r2SCAN gives MgTa₂Se₄ (space group Pnnm) a direction-averaged hole mass m_h (harmonic mean) of 0.620 m₀, an isotropic shear modulus μ (Hill approximation) of 51.34 GPa, an E_Hill of 127.6 GPa, a Poisson's ratio (Voigt–Reuss–Hill average) of 0.242, a polycrystalline longitudinal sound velocity of 4.309 km/s and a transverse sound velocity v_t of the polycrystalline aggregate of 2.512 km/s.
r2SCAN+rVV10 gives a Rh(Ru) center in double perovskite NaLa₂RuO₆ (1/4 substitution) (remark: not the ground state; doubtful) a net μ_spin per cell of 7 Bohr magnetons and a largest single-site spin moment (m_max) of 1.749 Bohr magnetons.
PBEsol gives a Se(P) center (site 2 of 2) in Ga₄NP₃ (space group Pmm2) (1/12 substitution) a calculated occupied-unoccupied gap of 0.000 eV.
PBEsol+SOC gives TbCuSb₂ (space group P4/nmm) a DOS near E_F (about ±0.2 eV) of 1.925 states/eV per atom, a largest single-site spin moment (m_max) of 5.628 Bohr magnetons and a largest magnitude of the atomic orbital moment μ_L of 1.800 Bohr magnetons. Experiment gives it an ordered moment of 7.8 μB (for Tb, 1.4 K, neutron powder diffraction).